First-principles data

Sc2B2SbP3 (space group Fmm2, #42), keeping the Al2B2SbP3 lattice by DFT-r2SCAN => DOS within ~0.2 eV of EF 0.246 states/eV per atom
Rb2Hf2O5 (space group P4/mmm) by DFT-HSE06 => calculated lowest direct bandgap 3.345 eV
Fe3Ni2 (space group P4/mmm, #123), +1.5% (100) biaxial strain by EAM (force field) => average volume per atom 11.7 Å³/atom
MgZn3O4 (space group Amm2, #38), -2.4% [010] uniaxial strain by DFT-PBEsol (remark: without LO-TO splitting) => top zone-centre optical mode 550 cm-1
Ge2CO6 (space group C2), +4.5% shear strain between [010] and [100] by PET-MAD-S 1.6 (machine-learned potential) => E_strain 2.563 meV/atom, σ_shear 1.609 GPa
Ti2CuNiAl8 (space group P4/mmm, #123) by SevenNet-l3i5 (machine-learned potential) => elastic stiffness coefficient c44 51.85 GPa
HfTiO4 (hafnium titanate) (space group C2, #5), -1% (001) biaxial strain by B3LYP => calculated energy band gap 4.22 eV; vs measured: HfTiO4 (orthorhombic, Pbcn): optical gap 3.42 eV (nanostructure, nanocrystalline sputtered film, allowed indirect transition, optical transmission)
rock salt cesium bromide, -1.5% (001) biaxial strain by DFT-r2SCAN (remark: without LO-TO splitting) => top zone-centre optical mode 84 cm-1; vs measured: unstrained CsBr (Pm-3m): highest zone-centre phonon 76.39 cm⁻¹ (measured phonon dispersion)
YAgOSe (space group R3m, #160), at 8 GPa by DFT-PBEsol => relative change in volume ΔV/V0 -8.422 %
CsRbGe2Cl6 (space group Pm, #6), [100] axis strained by +1.6%, remaining dimensions unchanged by DFT-PBEsol (remark: doubtful) => hole conductivity effective mass (directional harmonic mean) 2.286 m_e
Ga2AlN3 (space group P3m1, #156), P3m1-ordered, unlike-pair fraction 17% by DFT-HSE06 => calculated energy band gap 3.68 eV; vs measured: Ga2AlN3 (alloy, P63mc): band gap 4.09 eV (film, photoluminescence peak)
MoP (space group P-6m2), -0.8% biaxial strain in the (0001) plane by DFT-r2SCAN => average volume per atom 14.3 Å³/atom; vs measured: unstrained MoP (P-6m2): volume 14.35 Å³/atom (diffraction)
FeNiB2 (space group Amm2, #38), -1% [010] uniaxial strain by DFT-r2SCAN => DOS within ~0.2 eV of EF 0.265 states/eV per atom, mean Fermi velocity ⟨vF⟩ 4.651 10⁵ m/s, spin polarisation near the Fermi level 19.43 %, largest on-site spin moment 1.434 Bohr magnetons
L12 NbZn3 (space group Pm-3m, #221) by DFT-PBE => density 7.895 g/cm^3, mean NN distance 2.780 angstrom, unit-cell parameter a 3.932 angstrom, mean distance between the niobium site and the 12 closest atoms 2.780 angstrom; vs measured: a = 3.932 Å (Cu3Au type)
zinc blende cadmium sulfide (space group F-43m, #216), at 4 GPa by LDA+SOC => hole conductivity effective mass (directional harmonic mean) 0.265 m_e; vs measured: CdS (P63mc) at ambient pressure: hole mass 0.8 m_e (300 K)
SiO2 (silica) (space group P3_121, #152), at 5 GPa by DFT-r2SCAN (remark: doubtful: it includes the strain energy of another functional's geometry) => H − H(P6222) -51.06 meV/atom
Au4N3Br2Cl (space group C2, #5), +1.5% [100] uniaxial strain by rev-vdW-DF2 (remark: doubtful) => DOS within ~0.2 eV of EF 0.249 states/eV per atom
MgZnO2 (space group P3m1, #156), (0001)-plane biaxial strain: +1.6%, cell clamped out of plane by DFT-PBE => mean NN distance 2.018 angstrom, minimum first-shell distance around Zn 2.021 angstrom, maximum distance from Zn to its first-shell neighbors 2.038 angstrom
HfZr3O8 (space group P-4m2, #115) by DFT-PBEsol => unit-cell parameter a 3.580 angstrom, lattice parameter c 10.34 angstrom, density 7.271 g/cm^3, mean NN distance 2.072 angstrom, minimum first-shell distance around O 2.068 angstrom, maximum distance from O to its first-shell neighbors 2.074 angstrom
GeSi2 (space group P3m1), +2% uniaxial strain along [0001] by DFT (LDA) => average volume per atom 20.5 Å³/atom
AgSb2AlSe5 (space group P3m1, #156) by rev-vdW-DF2 => DOS within ~0.2 eV of EF 0.169 states/eV per atom
InGaZnO4 (IGZO) (space group R3m, #160) by DFT-PBEsol => average volume per atom 11.7 Å³/atom
Zn3HgTe4 (space group Amm2, #38), Imm2-type ordering by MACE-MPA-0 (machine-learned potential) => E_form -0.41 eV per atom
Fe2Ni2O (space group Cmmm, #65), -1.5% [001] uniaxial strain by DFT-PBEsol => unit-cell parameter a 6.166 angstrom, lattice parameter b 6.654 angstrom, lattice parameter c 2.556 angstrom, density 7.759 g/cm^3, mean NN distance 1.965 angstrom, minimum first-shell distance around Ni 1.914 angstrom